crystal; symmetry; case; experiment; method; remark; formation energy [eV/atom]
MnTaB4; Pmmm; -; -; GGA-PBEsol; -; -0.48
NiPt5Co10; Pm; -; -; RPBE; doubtful: it includes the strain energy of another functional's geometry; -0.04
CaBi2Pb; P4/mmm; -; -; PET-OMat-S (machine-learned potential); -; -0.36
ordered CdS0.4Se0.2Te0.4; R3m; -; -; MACE-MPA-0 (machine-learned potential); -; -0.54
SnGe9; R3m; -; -; WC; -; 0.02
CdSiS3; -; sheet; -; rev-vdW-DF2; -; -0.33
Zr2BiNaO6; P4/mmm; -; -; GGA-PBE; doubtful: it includes the strain energy of another functional's geometry; -2.47
VBGe2; P3m1; -; -; PET-OMat-S (machine-learned potential); -; 0.37
Sr2AsNbO6; P4/mmm; -; -; SevenNet-l3i5 (machine-learned potential); -; -2.35
Li2AgSb; Fm-3m; -; -; MACE-MPA-0 (machine-learned potential); -; -0.42
PbSiN2; P3m1; -; -; optB88-vdW; -; -0.28
Zr2CN; Fmmm; -; -; SCAN; doubtful: it includes the strain energy of another functional's geometry; -1.58
InGaO2; R3m; -; -; DFT-LDA; -; -1.60
PdPtCoFe; Pmmm; -; -; MACE-MPA-0 (machine-learned potential); -; -0.10
TaWSi2; P4/mmm; -; -; GGA-PBEsol; -; 0.25
BaGeBr4; P4/nmm; -; -; rev-vdW-DF2; -; -1.60
ordered Sn0.2Si0.8C; R3m; -; -; GGA-PBEsol; -; 0.04
ordered AlP0.5As0.25Sb0.25; Pmm2; -; -; SevenNet-l3i5 (machine-learned potential); -; -0.45
GeSSe; P3m1; -; -; r2SCAN+rVV10; -; -0.24
InGa4P2Bi3; R3m; -; -; PET-MAD-S 1.6 (machine-learned potential); -; -0.12
RuO2; I41/amd; -; RuO2 (tetragonal, P42/mnm): formation enthalpy = -305 kJ/mol (298 K); LAK; doubtful: it includes the strain energy of another functional's geometry; -1.14
Ga2InP3; P3m1; -; -; SevenNet-0 (machine-learned potential); -; -0.33
Mg2HgSeTe2; I-4m2; -; -; PET-OMat-S (machine-learned potential); -; -0.74
GeTe; F-43m; -; GeTe (R3m): formation enthalpy = -49.5 kJ/mol (powder, 298 K); optB88-vdW; -; 0.15
MoNbN2; R-3m; -; -; PET-OMAD-S (machine-learned potential); doubtful: it relaxed to a cell whose proportions differ from the given one's by over 8%; -0.70
SrLaInO4; I4mm; -; -; GGA-PBE; -; -2.46
spinel Cr2NiO4; Fd-3m; -; formation enthalpy = -1375.7 kJ/mol (cubic, 298 K); DFT-LDA; doubtful: it includes the strain energy of another functional's geometry; -1.90
ZrSiO; P4/nmm; -; -; PW91; doubtful: it includes the strain energy of another functional's geometry; -1.81
NbYO4; P-421m; -; -; PW91; doubtful: it includes the strain energy of another functional's geometry; -3.16
CuSrP; P63/mmc; -; -; GGA-PBEsol; -; -0.86
ordered Sn0.5Ge0.5Se0.875Te0.125; Pm; -; -; DFT-LDA; doubtful: it includes the strain energy of another functional's geometry; -0.25
SnIn6AlZr10; P-31m; -; -; r²SCAN; -; -0.42